Calculated properties

Task: estimate the GW (G0W0 from PBE) result for BaAl₂HfO₆ (R32, no. 155) (at 12 GPa).
Answer: calculated lowest direct band-gap energy E_dir 4.837 eV

Q: What does PBE+D3(BJ) give for beta-GaS (P6₃/mmc, no. 194) (-0.75% isotropic strain within the (0001) plane)?
A: The length of lattice vector a is 3.560 Å, the lattice parameter c is 15.47 Å, the ρ_calc is 3.983 g cm⁻³, the average distance from each atom to its closest neighbor is 2.333 Å, the shortest S–X distance (X in the first shell) is 2.333 Å and the maximum distance from S to its first-shell neighbors is 2.333 Å.
In the lab, unstrained GaS (GaS type, P63/mmc) shows a = 3.587 Å. In the lab, unstrained GaS (hexagonal (lamellar), P63/mmc) shows a density of 3.86 g/cm³.

Q: What does PBE give for TlAlH₄ (I-4m2, no. 119)?
A: The directional harmonic mean hole mass ⟨1/mh*⟩⁻¹ is 0.979 m_e.

Task: estimate the PBE result for Zn5S4Se (Cm).
Answer: calculated lowest direct band-gap energy E_dir 1.869 eV

Task: estimate the PBE result for orthorhombic ZnSiN₂ (Pna2₁, no. 33) (-1.5% [010] uniaxial strain).
Answer: length of lattice vector a 5.309 Å, b-axis length 6.215 Å, lattice parameter c 5.086 Å, ρ_calc 4.809 g cm⁻³, average distance from each atom to its closest neighbor 1.821 Å and shortest Si–X distance (X in the first shell) 1.744 Å
In experiments on ZnSiN2 (Pna21), a = 5.246, b = 6.28, c = 5.022 Å (powder XRD, on the paper's own axes).

Task: estimate the PBEsol result for Ir8GeSi7 (R3).
Answer: ΔEf -0.59 eV atom⁻¹

Task: estimate the revPBE result for hcp Nb (P63/mmc).
Answer: electronic density of states near the Fermi level (within about 0.2 eV) 1.406 states/eV per atom

Q: What does PBEsol give for ZrTa₃WC₅ (Cm, no. 8) (+0.75% isotropic strain within the (010) plane)?
A: The maximum distance from C to its first-shell neighbors is 2.312 Å and the strain perpendicular to the (010) plane is -0.481 %.

Task: estimate the MACE-MPA-0 (machine-learned potential) result for NbP (I4₁md, no. 109) (-0.5% isotropic strain within the (001) plane) (remark: without LO-TO splitting).
Answer: highest optical phonon frequency at Γ 284 cm⁻¹
In the lab, unstrained NbP (non-centrosymmetric body-centred tetragonal (NbAs type), I41md) shows a highest zone-centre phonon of 389.2 cm⁻¹ (single crystal, 300 K, polarized micro-Raman).

Task: estimate the PBEsol result for NbH (I4/mmm, no. 139) (-0.75% isotropic strain within the (001) plane).
Answer: electronic density of states near the Fermi level (within about 0.2 eV) 0.547 states/eV per atom, Fermi-surface average of vF 4.725 10⁵ m/s, total energy per atom referenced to zero strain 0.920 meV per atom and mean biaxial stress (tension positive) -1.241 GPa

Q: What does PET-MAD-S 1.6 (machine-learned potential) give for Mo₃Si₅C₈ (P3m1, no. 156)?
A: The ΔEf is 0.09 eV atom⁻¹.

Q: What does PBEsol give for PbRuO₃ (Pm-3m, no. 221) (remark: without LO-TO splitting)?
A: The highest optical phonon frequency at Γ is 561 cm⁻¹.

Q: What does r2SCAN give for ordered Si₀.₅Ge₀.₅ (Cm, no. 8) (+0.8% isotropic strain within the (010) plane)?
A: The total energy per atom referenced to zero strain is 1.674 meV per atom and the mean biaxial stress (tension positive) is 1.575 GPa.

Q: What does PET-MAD-S 1.6 (machine-learned potential) give for a sheet of Ga2SeS (remark: without LO-TO splitting)?
A: The highest optical phonon frequency at Γ is 349 cm⁻¹.

Q: What does HSE06@PBE give for MgSnO3 (R32)?
A: The calculated lowest direct band-gap energy E_dir is 4.048 eV.

Task: estimate the PBE result for Mg₆InSn (P4/mmm, no. 123).
Answer: ΔEf -0.11 eV atom⁻¹

Task: estimate the Stillinger-Weber (force field) result for ordered Cd₀.₁₂₅Zn₀.₈₇₅S₀.₇₅Te₀.₂₅ (P3m1, no. 156).
Answer: volume per atom 22.7 Å³ per atom

Q: What does PBEsol give for a 2D sheet of ordered Sn₀.₅Ge₀.₅STe₀.₂₅Se₀.₇₅ (biaxial in-plane strain ε = +1.6%)?
A: The average distance from each atom to its closest neighbor is 2.539 Å, the distance between the outermost atomic planes is 3.268 Å and the maximum distance from Ge to its first-shell neighbors is 2.741 Å.

Task: estimate the SCAN result for cubic Laves phase ZrV₂.
Answer: electronic density of states near the Fermi level (within about 0.2 eV) 2.003 states/eV per atom

Task: estimate the vdW-DF result for ordered CdS₀.₅Se₀.₅ (R3m, no. 160).
Answer: volume per atom 29.8 Å³ per atom

Task: estimate the PBE result for InLiO (P4/mmm, no. 123) (+0.5% isotropic strain within the (001) plane).
Answer: wavenumber of the lowest-lying optical phonon at the Brillouin zone centre (negative if imaginary) 73.01 cm⁻¹

Task: estimate the WC result for Pb₃S₂Se (C2/m, no. 12) (+1.5% shear, axes [001] and [010]).
Answer: calculated electronic band gap 0.33 eV

Task: estimate the PBEsol result for CsW₃O₉ (P6/mmm, no. 191) (+0.5% [0001] uniaxial strain).
Answer: average Poisson strain -0.040 %

Task: estimate the PBE result for Ta2VMn (P2/m).
Answer: polycrystalline transverse sound velocity 2.416 km s⁻¹ and Debye temperature from elastic constants 325.4 K